Task: estimate the r2SCAN meta-GGA result for antifluorite potassium monoxide.
Answer: average volume per atom 22 A^3/atom
Experiment gives K2O (Fm-3m) a volume of 22.22 Å³/atom (diffraction).

Q: What does HSEsol give for Mg2Cu (Fddd)?
A: The average volume per atom is 18 A^3/atom.
Measurements on Mg2Cu (Fddd) find a volume of 18.22 Å³/atom (diffraction).

Task: estimate the RPBE result for Ag2MoI4O14 (C2/c, #15) (remark: it relaxed far from the starting structure).
Answer: average volume per atom 21 A^3/atom
In the lab, it shows a volume of 14.80 Å³/atom (293 K, diffraction).

Task: estimate the r2SCAN meta-GGA result for α-lanthanum(III) sulfide.
Answer: average volume per atom 25 A^3/atom
In the lab, it shows a volume of 25.78 Å³/atom (diffraction).

Q: What does PBEsol, at 300 K with vibrations, on the crystal relaxed again in that give for HoVO4 (I41/amd)?
A: The average volume per atom is 13 A^3/atom.
In experiments on HoVO4 (I41/amd), the volume is 12.98 Å³/atom (diffraction).

Q: What does r²SCAN+U give for Y3Fe5O12 (Ia-3d)?
A: The average volume per atom is 12 A^3/atom.
Experimentally, Y3Fe5O12 (Ia-3d) has a volume of 11.79 Å³/atom (diffraction).

Q: What does r²SCAN, at 300 K with vibrations give for orthorhombic perovskite NaOsO3?
A: The average volume per atom is 11 A^3/atom.

Task: estimate the GGA-PBEsol result for HfAu3 (Pmmn, #59).
Answer: average volume per atom 18 A^3/atom

Q: What does optB86b-vdW give for wurtzite CdS (P63mc)?
A: The average volume per atom is 25 A^3/atom.
In experiments on it, the volume is 25.12 Å³/atom (diffraction).

Q: What does r2SCAN meta-GGA give for Sr(OH)2 (strontium dihydroxide) (Pnma, #62)?
A: The average volume per atom is 12 A^3/atom.

Task: estimate the optB86b-vdW result for Na (Im-3m).
Answer: average volume per atom 37 A^3/atom
Experimentally, it has a volume of 39.49 Å³/atom (293 K, diffraction).

Task: estimate the rVV10 result for defect chalcopyrite zinc selenogallate (I-4, #82).
Answer: average volume per atom 25 A^3/atom